{"compound": "1T-HfSe2", "space_group": "P-3m1", "method": "r2SCAN+rVV10", "theoretical bandgap energy [eV]": 0.79, "expt.": "band gap 1.1 eV"}
{"compound": "B20 iron monosilicide", "system": "[111] axis strained uniaxially by -0.8%", "method": "HSE03", "remark": "doubtful: the step to a band edge, which was taken from another method's bands, may not hold here", "theoretical bandgap energy [eV]": 1.21, "expt.": "unstrained FeSi (cubic B20, P213): band gap 0.07 eV (single crystal, 10 K, infrared reflectivity with Kramers-Kronig analysis)"}
{"compound": "hexagonal nickel antimonide", "system": "[0001] axis strained uniaxially by +1%", "method": "DFT (PBEsol)", "theoretical bandgap energy [eV]": 0.00}
{"compound": "cubic sodium magnesium fluoride", "method": "HSE06@PBE", "theoretical bandgap energy [eV]": 8.23}
{"compound": "AgHP2O6", "space_group": "R32, No. 155", "method": "DFT (PBEsol)", "theoretical bandgap energy [eV]": 0.00}
{"compound": "SnGeSi2O8", "space_group": "P1", "method": "GLLB-SC", "theoretical bandgap energy [eV]": 6.54}
{"compound": "magnesium silicide (Mg2Si)", "space_group": "Fm-3m, No. 225", "method": "HSE06 hybrid DFT", "theoretical bandgap energy [eV]": 0.57, "expt.": "band gap 0.77 eV (extrapolated to 0 K)"}
{"compound": "AsTe", "space_group": "Fm-3m, No. 225", "system": "ε = +2.4% along [111], all other strain components zero", "method": "DFT (PBEsol)", "theoretical bandgap energy [eV]": 0.00}
{"compound": "beta-germanium(IV) nitride", "method": "HSE06@PBE", "theoretical bandgap energy [eV]": 3.27}
{"compound": "TaNbC2", "space_group": "P-6, No. 174", "system": "using the TaNbN2 cell parameters", "method": "DFT (PBEsol)", "theoretical bandgap energy [eV]": 0.00}
{"compound": "Hf2W2AlC3", "space_group": "P-3m1, No. 164", "system": "ε_biax = -1.5% in the (0001) plane", "method": "r2SCAN meta-GGA", "theoretical bandgap energy [eV]": 0.00}
{"compound": "PtPdAu6", "space_group": "P4/mmm, No. 123", "method": "WC", "theoretical bandgap energy [eV]": 0.00}
{"compound": "ZrWSi4", "space_group": "C2/m, No. 12", "system": "using the NbWSi4 cell parameters", "method": "DFT (PBE)", "theoretical bandgap energy [eV]": 0.00}
{"compound": "CrPtTe4", "space_group": "P2/m, No. 10", "system": "pressurized to 8 GPa", "method": "DFT-LDA", "theoretical bandgap energy [eV]": 0.00}
{"compound": "PbSi4CGe4", "space_group": "Imm2", "method": "r2SCAN+rVV10", "theoretical bandgap energy [eV]": 0.00}
{"compound": "ScIn3N4", "space_group": "P3m1, No. 156", "system": "ε_biax = -0.8% in the (0001) plane", "method": "HSE06 hybrid DFT", "theoretical bandgap energy [eV]": 1.60}